According to PET-MAD-S 1.6 (machine-learned potential), Ta2VMo3 (P4/mmm, tetragonal) has an atomic volume of 16.1 A^3/atom. According to DFT-r2SCAN, ordered Ba0.25Sr0.75Se0.75Te0.25 (Pmmm, orthorhombic) has an atomic volume of 34.1 A^3/atom. According to optB88-vdW, Ca2PtPd (Fm-3m, cubic) has an atomic volume of 21.5 A^3/atom. At the vdW-DF-C09 level, InCl3 (C2/m, monoclinic) shows an atomic volume of 25.7 A^3/atom. At the MACE-MPA-0 (machine-learned potential) level, ordered RbLiZnTe1.5S0.5 (C2, monoclinic) shows an atomic volume of 29.4 A^3/atom. According to DFT-PBEsol, HfAu4Hg (C2/m) has an atomic volume of 18.3 A^3/atom. According to DFT-PBEsol, Ir2Cu3Al5 (C2/m, monoclinic) has an atomic volume of 14.2 A^3/atom. In experiments on Be2Nd2SiO7 (P-421m), the volume is 11.31 Å³/atom (diffraction). According to DFT-PBEsol, melilite-type Be2Nd2SiO7 has an atomic volume of 11.1 A^3/atom. According to DFT-PBEsol, AuAsTe (Pnma, orthorhombic) has an atomic volume of 27.4 A^3/atom. According to DFT-PBEsol, La2Cu4GeP3 (P-4m2, tetragonal) has an atomic volume of 16.4 A^3/atom. At the rVV10 level, ordered ZrSe0.5TeS0.5 (Cm, monoclinic) shows an atomic volume of 28.5 A^3/atom. According to MACE-MPA-0 (machine-learned potential), Ga3AlBAs5 (Cm, monoclinic) has an atomic volume of 21.6 A^3/atom. According to DFT-r2SCAN, Rb3Ag3As2 (R-3m, rhombohedral) has an atomic volume of 30.1 A^3/atom. At the DFT-r2SCAN level, Ca3Cu4Ga4 (I-43m, cubic) shows an atomic volume of 19.0 A^3/atom. According to DFT-PBEsol, Fe2Co3Ni2 (R3m, rhombohedral) has an atomic volume of 10.6 A^3/atom. At the PBE0-1/3 level, KLi2Sb (Pmmn) shows an atomic volume of 27.3 A^3/atom.